DFT results

crystal	symmetry	system	functional	remark	result	expt.
Mn4Cu3NaO12	Im-3, cubic	-	DFT (r2SCAN)	-	shear modulus G 112 GPa; E 290 GPa	-
AlCoMgO4	P4_122, tetragonal	(210) slab, NM calculation	DFT (r2SCAN)	-	E_surf 1.91 J/m2	-
TaNb2C2HS	P-3m1, trigonal	-	DFT (r2SCAN)	-	atomic volume 12.3 Å³/atom	-
ThLa4O5Te3	P4/nmm, tetragonal	-	DFT (r2SCAN)	-	area fraction of the dominant facet family in the Wulff shape 86 %; Wulff shape flatness 12.60; elongation of the crystal's equilibrium form 1	-
ZnSc2Se4	Pnma	-	r²SCAN+rVV10	-	calculated E_g^dir 1.46 eV	ZnSc2Se4 (Fd-3m): band gap = 1.35 eV (powder, diffuse reflectance)
Pr2Si2C9	P6/mmm	(0001) surface	r²SCAN+rVV10	-	WF 3.26 eV	-
VAl3N4	P6_3/mmc, hexagonal	-	DFT (r2SCAN)	-	magnetic moment per atom 0.00 Bohr magnetons per atom	-
HfN	P6_3/mmc, hexagonal	-	DFT (PBEsol)	-	enthalpy of formation -1.76 eV atom⁻¹	HfN (Fm-3m): formation enthalpy = -369.3 kJ/mol, or -1.914 eV/atom (298 K)
W7K2S16	Pc, monoclinic	(201) slab	r²SCAN+rVV10	may be polar	E_surf 0.67 J/m2	-
SrTh2(CN2)2N2	R-3m	(11-20) surface	DFT (r2SCAN)	-	ionisation potential from a semi-local functional 3.18 eV; electron affinity χ from a semilocal functional 0.92 eV	-
pyrochlore Zr2Y2O7	-	-	DFT (PBEsol)	-	magnetic moment per atom 0.00 Bohr magnetons per atom	-
Zr9Na2O6N6	C2/m, monoclinic	(001) slab	the study of adsorption in HSE06+D4 (starting from r²SCAN's structures)	-	ΔE_ads(CO) at the HSE06-D4 level -0.39 eV	-
AlFeSi	Fdd2, orthorhombic	-	DFT (r2SCAN)	-	energy of the lowest non-ferromagnetic order relative to the ferromagnetic state 45 meV per magnetic atom	-
Hg3Ti5B4CN	P3m1, trigonal	-	DFT (PBEsol)	-	weighted surface energy γ̄ (Wulff shape) 1.13 J/m2; area fraction of the dominant facet family in the Wulff shape 64 %; Wulff shape flatness 3.56; elongation of the crystal's equilibrium form 1; sphericity of the Wulff shape 0.70; 5 nm particle formation energy -0.790 eV atom⁻¹	-
B1 AlN	-	-	DFT (r2SCAN)	-	atomic volume 8.2 Å³/atom	AlN (P63mc): volume = 10.43 Å³/atom (diffraction)
In2(CN2)3	P321	-	hybrid DFT (HSE06)	-	calculated electronic band gap 3.34 eV	-
TlPd2Mg2	P4/mbm, tetragonal	-	a learned potential, on a structure that the potential relaxed and DFT didn't	-	mean atomic volume of the structure optimised with a machine-learned potential and not with DFT 17.60 Å³/atom; MLIP formation energy (MLIP-relaxed structure, no DFT relaxation) -0.534 eV atom⁻¹; machine-learned force field energy above the hull of competing phases (MLFF-optimised geometry, not optimised by DFT) 76 meV per atom	-
TiHf2MgN4	P-3m1, trigonal	interstitial H atom	DFT (r2SCAN)	-	interstitial hydrogen binding energy -1.72 eV; effective volume of one added hydrogen atom 3.1 Å^3; ΔM_tot of the cell on adding one H atom 0.00 Bohr magnetons	-
IrCo3Ge3Sb6Se3	R-3, rhombohedral	-	r²SCAN+rVV10	-	theoretical density 7.66 g/cm^3; energy above the convex hull of competing phases 69 meV per atom; cohesive energy per atom 3.96 eV atom⁻¹	-
MnZnTeO6	P-31c, trigonal	-	r²SCAN+U	-	atomic volume 10.7 Å³/atom	-
CoSb2	P2_1/c, monoclinic	-	DFT (r2SCAN)	the magnetic order is undecided	largest atom-resolved magnetic moment 0.67 Bohr magnetons; magnetization 0.03 T; absolute spin polarisation at the Fermi level 17 %; energy of the lowest non-ferromagnetic order relative to the ferromagnetic state 3 meV per magnetic atom	-
Al32AsP31	Pm	-	DFT (r2SCAN)	-	magnetic moment per atom 0.00 Bohr magnetons per atom	-
CeRb2O3	C2/m, monoclinic	-	DFT (r2SCAN)	-	B_0 65 GPa	-
Ca2Nb2O7	P21	-	DFT (r2SCAN)	-	theoretical density 4.49 g/cm^3; energy above the convex hull of competing phases -20 meV per atom; cohesive energy per atom 6.56 eV atom⁻¹	density = 4.39 g/cm³